DFT results

formula; space group; method; V/N [Å^3/atom]; lab value
trigonal ordered Ge₀.₇₅Si₀.₂₅; P3m1; optB88-vdW; 23; -
rock salt SiC; Fm3̄m; DFT-PBEsol; 8; SiC (R3m): volume = 10.35 Å³/atom (diffraction)